GGA-PBE gives rhombohedral lanthanum aluminium oxide (+2.25% uniaxial strain along [11-20], other dimensions held) a theoretical minimum direct band gap of 3.832 eV. Experimentally, unstrained LaAlO3 (perovskite, R-3c) has a band gap of 5.6 eV.
r²SCAN predicts that monoclinic ordered CaBr1.5Cl0.5 [Pm] (remark: doubtful) has a hole eff. mass (directional harmonic avg.) of 1.569 mₑ.
SCAN predicts that orthorhombic KLaSi4 [Pmmm] has a density of states N(E) averaged over approximately E_F ± 0.2 eV of 0.305 states/eV per atom.
GGA-PBE gives Cs2Ge2Cl3Br3 [P-4m2] (at 1 GPa) a dilatation ΔV/V of -3.610 %.
GGA-PBE predicts that vacancy-ordered double perovskite Rb2SnBr6 [Fm-3m] (+0.5% biaxial strain in the (110) plane) (remark: doubtful) has a hole eff. mass (directional harmonic avg.) of 1.345 mₑ.
LDA gives tetragonal ordered Hf0.5Zr0.5N [P4/mmm] (remark: doubtful) a Fermi-surface average of v_F of 10.18 10⁵ m/s.
LAK gives hexagonal carborundum (SiC) [P-6m2] (+1% uniaxial strain along [1-100]) a theoretical minimum direct band gap of 2.387 eV. In experiments on unstrained SiC (cubic, F-43m), the smallest direct gap is 6.0 eV (300 K).
r²SCAN predicts that cubic ThRh3 [Pm-3m] has a density of states N(E) averaged over approximately E_F ± 0.2 eV of 0.835 states/eV per atom, a Fermi-surface average of v_F of 4.617 10⁵ m/s, a Hill shear modulus of 78.59 GPa, a VRH-averaged elastic modulus E of 206.3 GPa, an elastic tensor component C11 of 276.0 GPa and an elastic tensor component C12 of 137.0 GPa.
LDA predicts that monoclinic ordered In0.5Ga0.25Al0.25As0.75P0.25 [Cm] (+2.4% biaxial strain in the (001) plane) has a theoretical band gap of 0.21 eV.
LDA gives a sheet of ordered Sn0.5Ge0.5Se0.25Te0.75 (-0.8% biaxial strain in its plane) (remark: doubtful: the gap is so narrow that the bands may be inverted) a hole eff. mass (directional harmonic avg.) of 0.086 mₑ.
MACE-MPA-0 (machine-learned potential) predicts that monoclinic SnGe6Pb [Pm] has an incompressibility of 53 GPa.
GGA-PBE predicts that cubic elemental potassium (K) [Im-3m] (remark: doubtful) has an a of 5.283 Å, a mean NN distance of 4.575 Å, a shortest K–neighbor distance in the first coordination shell of 4.575 Å and a largest K–ligand distance in the first coordination shell of 4.575 Å. When K (Im-3m) is measured, a = 5.321 Å (bcc, 293 K).
GGA-PBE predicts that InScTe3 [Cc] has an E_form of -0.69 eV/atom.
PET-OMAD-S (machine-learned potential) gives monoclinic LaCN2Cl [P2_1/m] (+4.5% biaxial strain in the (001) plane) an E(ε) − E(0) of 25.03 meV/atom and a mean in-plane stress σ_∥ (positive = tensile) of 5.074 GPa.
SevenNet-0+D3(BJ) (machine-learned potential) gives ScIn3O6 [P-3m1] (-1.6% uniaxial strain along [11-20]) an E(ε) − E(0) of 1.260 meV/atom and a uniaxial tensile stress (negative in compression) of -1.885 GPa.
GGA-PBEsol gives Na3BS3 [C2/c] (+4.5% shear strain between [001] and [010]) (remark: without LO-TO splitting) a highest optical phonon frequency at Γ of 797 1/cm.
PET-OMat-S (machine-learned potential) gives monoclinic In2B3Al3N8 [Pm] a volume of 10.0 A^3/atom.
HSE predicts that a sheet of ordered Sb2S1.5Se1.5 (remark: doubtful) has an E_vac − E_CBM of 4.41 eV.
GFN1-xTB (tight binding) predicts that rhombohedral ordered Ge0.5Si2.5N4 [R-3m] (+0.8% biaxial strain in the (0001) plane) has a volume of 9.3 A^3/atom.
GGA-PBEsol predicts that SnSiO4 [Cc] (+1.2% uniaxial strain along [010]) has an E(ε) − E(0) of 0.029 meV/atom and a uniaxial tensile stress (negative in compression) of 0.443 GPa.
TPSS predicts that hexagonal HCdOCl [P6_3mc] has a theoretical band gap of 2.76 eV.
GFN1-xTB (tight binding) gives monoclinic NbTi3O8 [C2/m] (+2.4% biaxial strain in the (001) plane) a volume of 9.7 A^3/atom.
GGA-PBEsol gives Zn6S2Se3Te [Cm] (-2.4% uniaxial strain along [010]) a theoretical band gap of 0.88 eV.
GGA-PBE gives In2GaP3 [I-4m2] a lowest ω_opt(Γ) (< 0 if imaginary) of 63.98 1/cm.
PET-OMAD-S (machine-learned potential) gives LaFe4P12 [Im-3] a volume of 13.7 A^3/atom. Measurements on LaFe4P12 (Im-3) find a volume of 14.13 Å³/atom (diffraction).
GGA-PBE predicts that BaCu [P63/mmc] has a density of states N(E) averaged over approximately E_F ± 0.2 eV of 0.649 states/eV per atom.
rSCAN gives CuHfN2 [P3m1] (-4.5% uniaxial strain along [0001], other dimensions held) a density of states N(E) averaged over approximately E_F ± 0.2 eV of 0.793 states/eV per atom and a Fermi-surface average of v_F of 2.739 10⁵ m/s.
GGA-PBEsol predicts that tetragonal Ti2ZrSnO8 [I-4] (+1.2% uniaxial strain along [001]) has a hole eff. mass (directional harmonic avg.) of 2.916 mₑ, an E(ε) − E(0) of 0.842 meV/atom and a uniaxial tensile stress (negative in compression) of 2.425 GPa.
GGA-PBEsol predicts that tetragonal Cu3Au5 [I4/mmm] has a density of states N(E) averaged over approximately E_F ± 0.2 eV of 0.287 states/eV per atom.
SCAN predicts that monoclinic KH2PO3Te [Cm] (+2.4% uniaxial strain along [010], other dimensions held) has an E(ε) − E(0) of 1.286 meV/atom and a uniaxial tensile stress (negative in compression) of 1.309 GPa.
GGA-PBE predicts that monoclinic ordered Hf0.75Zr0.25O2 [C2/m] has a volume of 12.6 A^3/atom.
LDA predicts that tetragonal Sc2AlN3 [I4/mmm] (-2.4% biaxial strain in the (110) plane) has an E(ε) − E(0) of 20.80 meV/atom and a mean in-plane stress σ_∥ (positive = tensile) of -14.20 GPa.